{"compound": "Mg2ZnIn", "space_group": "Cmmm", "method": "LDA", "formation energy per atom [eV/atom]": -0.03}
{"compound": "MnP-type PtGe", "space_group": "Pnma", "measured": "band gap = 0 eV (a metal, no gap)", "method": "rMS-RPBEl", "computed E_gap [eV]": 0.00}
{"compound": "GeSe2", "space_group": "R-3m", "measured": "GeSe2 (amorphous): optical gap = 2.25 eV", "method": "HSE06", "computed E_gap [eV]": 0.00}
{"compound": "Cd₂SnSiBi₄", "space_group": "I-42m", "method": "PBEsol", "bulk modulus [GPa]": 39}
{"compound": "HgCd3S2Te2", "space_group": "P3m1", "system": "on the lattice of HgZn3S2Te2", "method": "HSEsol", "computed E_gap [eV]": 0.54}
{"compound": "CuWNi₂", "space_group": "P4/mmm", "method": "r2SCAN", "density [g/cc]": 12.56, "⟨d_NN⟩ [Å]": 2.507, "unit cell dimension a [Å]": 2.663, "c-axis lattice parameter [Å]": 6.801, "average Ni-site bond length (14 nearest neighbors) [Å]": 2.697}
{"compound": "ZnTiSc₂", "space_group": "P4/mmm", "method": "r2SCAN", "formation energy per atom [eV/atom]": -0.15}
{"compound": "GaScF₆", "space_group": "R-3", "method": "PET-MAD-S 1.6 (machine-learned potential)", "remark": "without LO-TO splitting", "highest Γ-point phonon frequency [cm⁻¹]": 639}